Simulation summary

PBE+D4 gives In6NBr3 in Fm-3m a volume of 33.4 Å³ per atom. GGA-PBE gives monoclinic IrCoSi2 in P2_1, monoclinic (remark: doubtful: it includes the strain energy of another functional's geometry) a heat of formation of -0.54 eV/atom. r²SCAN+D3(BJ) gives vacancy-ordered double perovskite Cs2SnCl6 (remark: doubtful) a harmonic average of the effective mass of holes over crystal directions of 1.714 m₀. HSE06@PBE predicts that cubic ordered Cs0.5Rb0.5CdF3 in Fm-3m, cubic (ε = +2% along [111], all other strain components zero) has a calculated E_g^dir of 5.062 eV. GGA-PBEsol gives hexagonal Ta3Ni3GeSi2 in P-62m, hexagonal (P = 12 GPa) a calculated band gap E_g of 0.00 eV. MACE-MPA-0 (machine-learned potential) gives hexagonal IrPtAu2 in P-6m2, hexagonal a bulk modulus of 194 GPa. MACE-MPA-0 (machine-learned potential) predicts that tetragonal RbTaO3 (remark: without LO-TO splitting) has a maximum zone-center phonon frequency (no LO-TO splitting) of 552 1/cm. GGA-PBEsol predicts that NaInTe2 in I4/mcm (at 1 GPa) has a harmonic average of the effective mass of holes over crystal directions of 0.438 m₀. GGA-PBEsol predicts that monoclinic Ru3Ga4 in C2/m, monoclinic (+1% (100) biaxial strain) has a volume of 16.2 Å³ per atom. GGA-PBE predicts that orthorhombic ordered Mg0.2Zn0.8Se0.2Te0.8 in Imm2, orthorhombic (under uniaxial strain of -2.4% in the [001] direction) has a calculated E_g^dir of 1.188 eV. GGA-PBE gives trigonal HgGeN2 in P3m1, trigonal (remark: doubtful) a density of electronic states g(E) within roughly 0.2 eV on either side of the Fermi level of 0.148 states/eV per atom. GGA-PBEsol gives orthorhombic AuCuSn8 in C222, orthorhombic (under uniaxial strain of -1% in the [100] direction) a unit-cell parameter a of 6.371 Å, a b-axis length of 11.73 Å, a c-axis lattice parameter of 6.437 Å, a mass per unit volume of 8.359 g/cm³, a ⟨d_NN⟩ of 2.773 Å and a shortest Au nearest-neighbour distance of 2.857 Å. PET-MAD-S 1.6 (machine-learned potential) predicts that tetragonal ordered Si0.5Ge2.5N4 in I-4, tetragonal (-0.75% (001) biaxial strain) has an energy difference ΔE with respect to the unstrained lattice of 1.093 meV per atom and a mean in-plane stress (negative in compression) of -2.137 GPa. HSE06@PBE gives monoclinic Li5AgCl6 in C2/m, monoclinic a calculated band gap E_g of 5.37 eV. GGA-PBEsol predicts that CdCrSe2 in R3m has a heat of formation of -0.25 eV/atom. r²SCAN gives CuMnO2 in P-1 (at 3 GPa) a unit-cell parameter a of 2.860 Å, a b-axis length of 3.082 Å, a c-axis lattice parameter of 5.872 Å, a mass per unit volume of 5.584 g/cm³, a ⟨d_NN⟩ of 1.848 Å and a shortest O nearest-neighbour distance of 1.825 Å. As measured, CuMnO2 (crednerite, C2/m) at ambient pressure has a density of 5.49 g/cm³ (calculated from cell). As measured, CuMnO2 (triclinic distorted delafossite, C-1 setting, P-1) has a = 5.575, b = 2.88, c = 5.893 Å (2 K, neutron powder diffraction, on the paper's own axes). DFT-LDA predicts that trigonal CdZn2S3 in P3m1, trigonal (with the lattice vectors of CdZn2Se3) has a polycrystalline shear modulus in the Voigt-Reuss-Hill approximation of 27.32 GPa, an aggregate Young's modulus Y (VRH) of 66.23 GPa, a single-crystal elastic constant C11 of 76.54 GPa, a single-crystal elastic constant C12 of 20.00 GPa and a single-crystal elastic constant C13 of 15.04 GPa. EAM (force field) gives monoclinic Fe2Co3PtNi6 in Pm, monoclinic (+2% (010) biaxial strain) a volume of 11.3 Å³ per atom. DFT-LDA predicts that trigonal GeSi5 in P3m1, trigonal has an elastic Debye temperature θ_D of 566.7 K. rSCAN predicts that In2GaSb3 in I-4m2 has a calculated band gap E_g of 0.00 eV. vdW-DF gives MoReTe4 in P-6m2 (remark: doubtful: it includes the strain energy of another functional's geometry) a heat of formation of 0.15 eV/atom. GGA-PBE gives TiVO3 in R3c (remark: not the ground state) a heat of formation of -2.61 eV/atom. DFT-LDA gives YSn2Pb in P4/mmm a softest optical mode frequency at q = 0 (negative if unstable) of 66.50 1/cm. r²SCAN+D3(BJ) gives o-SiP2 in Pbam, orthorhombic ([010], [001] shear strain component = +3%) a harmonic average of the effective mass of holes over crystal directions of 0.692 m₀, an energy difference ΔE with respect to the unstrained lattice of 0.316 meV per atom and a shearing stress (τ) of 0.158 GPa.